Calculations on S on the Cl site (SCl) in AlClH₆O₄ (C2/c) (on 1 of 4 sublattice sites) with GGA-PBEsol yield a ΔE_sub of 3.26 eV.
Calculations on a neutral N vacancy (next to 3 Hf and 3 Ti) in Hf2TiN3 (P-3m1) (24-atom cell, from the pure elements) with GGA-PBEsol yield an E_form of 3.29 eV.
Calculations on the (11-20) surface of In2Al3As5 (R3m) (6.2 Å film) with GGA-PBE yield a valence band maximum below the vacuum level of 5.06 eV.
Calculations on a sheet of orthorhombic PdS2 (Pbca) (1 layer) with DFT-LDA yield a valence band maximum below the vacuum level of 5.78 eV.
With GGA-PBE, we obtain for Ag₅Mg₂ (001) (C2/m) (13.2 Å thick film) a density of electronic states g(E) within roughly 0.2 eV on either side of the Fermi level of 0.315 states/eV per atom.
Calculations on ordered Mg₀.₅Cd₀.₅S₀.₂₅Te₀.₇₅ (Pmm2) with DFT-LDA yield a calculated maximum bandgap in the neighbourhood of the Fermi energy of 1.012 eV and a calculated gap between the highest occupied and lowest unoccupied levels of 1.012 eV.
With rVV10, we obtain for a 2D sheet of MoS₆W₂ (Cm) (2 monolayers) (remark: doubtful) a CBM depth below vacuum of 4.09 eV.
Calculations on a 2D sheet of As₂Se₃ (P2₁/c) (1L) with PBE+D3(BJ) yield a directionally averaged hole effective mass (harmonic mean) of 0.422 m_e.
With GGA-PBEsol, we obtain for ordered Zr₀.₂Ti₀.₈N (100) (C2/m) (17.5 Å thick film) an E_surf of 2.86 J/m².
Calculations on Sr2PbO4-type Cd₂O₄Sn (010) (15.2 Å thick film) with PBE+D3 yield a calculated direct band gap of 0.489 eV.
With DFT-LDA, we obtain for ordered Al₀.₅Ga₀.₅Sb (P4̄m2) (remark: doubtful: it includes the strain energy of another functional's geometry) a ΔE_mix vs. F4̄3m GaSb and F4̄3m AlSb of 4.255 meV/atom.
With GGA-PBEsol, we obtain for ordered Ge₀.₅Si₀.₅O₂ (001) (P2₁/c) (7.0 Å thick film) an E_surf of 1.80 J/m².
With rSCAN, we obtain for a 2D sheet of BiSbSeTe₂ (R3m) (1L) (remark: doubtful) a CBM depth below vacuum of 4.38 eV.
With GGA-PBEsol, we obtain for monoclinic Bi₂O₃ (010) (16.2 Å thick film) a CBM depth below vacuum of 3.03 eV.
Calculations on a neutral Ge-on-Si antisite (next to 3 Ge and 1 Sn) in Sn2Ge3Si3 (P1) (32-atom cell) with HSE06@PBE yield a calculated maximum bandgap in the neighbourhood of the Fermi energy of 0.694 eV and a calculated gap between the highest occupied and lowest unoccupied levels of 0.694 eV.
With GGA-PBEsol, we obtain for AlSc₃ (0001) (P6₃/mmc) (9.9 Å thick film) a work function Φ of 3.79 eV.
With GGA-PBEsol, we obtain for the neutral Ti vacancy (VTi) (next to 6 N) in CN₂Ti₃ (P3̄m1) (cell size N_atoms = 24) a density of electronic states g(E) within roughly 0.4 eV on either side of the Fermi level of 0.242 states/eV per atom.
With PET-MAD-S 1.6 (machine-learned potential), we obtain for AuInSn₂ (P6̄m2) an elastic tensor component C44 of 8.36 GPa and a polycrystalline Poisson's ratio ν (Hill average) of 0.401.
With GGA-PBEsol, we obtain for the (100) surface of ZrTiSi2 (Pmn21) (3.7 Å film) an E_surf of 2.13 J/m².
With GGA-PBEsol, we obtain for the neutral Ga vacancy (VGa) (site 1 of 2) in Ga₂InO₆Sc (R3) (40 atoms per supercell, pure elements as reference) an E_form of 8.94 eV.
Calculations on a neutral O vacancy (4-fold site) in monoclinic HfO2 (P21/c) (24-atom cell) with PBE0 yield a calculated gap between the highest occupied and lowest unoccupied levels of 3.103 eV.
With DFT-LDA, we obtain for β-P₄Ru (001) (4.6 Å thick film) a mean nearest-neighbour (NN) spacing of 2.213 Å, a separation of the film's two opposite outermost atomic planes of 4.003 Å and a shortest nearest-neighbor distance of 2.181 Å.
Experimentally, INa (Fm-3m) has a volume of 33.90 Å³/atom (diffraction). With r2SCAN meta-GGA, we obtain for B1 INa a volume of 33.5 A^3/atom.
Calculations on Se₈Sn₃Ti (P2/m) with PBE+D3(BJ) yield a formation energy per atom of -0.50 eV atom⁻¹.
Calculations on In substituting for Si (site 4 of 4) in IrPt3Si4 (Pm) (1 in 16) with GGA-PBE yield a cell parameter a of 5.604 Å, a unit-cell parameter b of 3.600 Å, a lattice parameter c of 6.095 Å, a doped-site bond distance d_avg, averaged over the 8 nearest neighbours of 2.741 Å and a relative change in volume per atom of 1.854 %.
Calculations on Sr substituting for Y in YAlO3 (Imma) (1 in 8) with GGA-PBEsol (remark: doubtful: the moment doesn't fit the electron count, so bands are partly filled on this k-mesh) yield a total spin moment ms of the cell of 0.546 μB and a maximum spin magnetic moment on a single atom of 0.067 μB.
Calculations on a neutral In-on-As antisite in In2Ga2P3As (Pmm2) (32-atom cell, from the pure elements) with MACE-MPA-0 (machine-learned potential) yield an E_form of 1.65 eV.
Calculations on CeSi (010) (Pnma) (3.8 Å thick film) with GGA-PBEsol yield a net magnetic moment μ of 0.50 μB per atom.
Measurements on the (110) surface of GaSb (F-43m) find an ionisation energy of 4.91 eV ((110) face). With GGA-PBE, we obtain for GaSb (110) (11.0 Å thick film) a valence band maximum below the vacuum level of 4.50 eV.
With GGA-PBE, we obtain for ordered Mg₀.₂Zn₀.₈S₀.₂Se₀.₈ (112̄0) (R3m) (6.1 Å thick film) a valence band maximum below the vacuum level of 5.81 eV.
With SevenNet-l3i5 (machine-learned potential), we obtain for the neutral Li interstitial (Liᵢ) in AsClTi (P3m1) ((0001) biaxial strain ε = +1%, 27-atom cell, relative to the pure elements) (remark: doubtful: it includes the strain energy of another functional's geometry) an E_form of -1.48 eV.
With DFT-LDA, we obtain for V substituting for Ta (6-fold site) in Ta2NbN3 (P-62c) (25% V) a density of electronic states g(E) within roughly 0.4 eV on either side of the Fermi level of 0.163 states/eV per atom.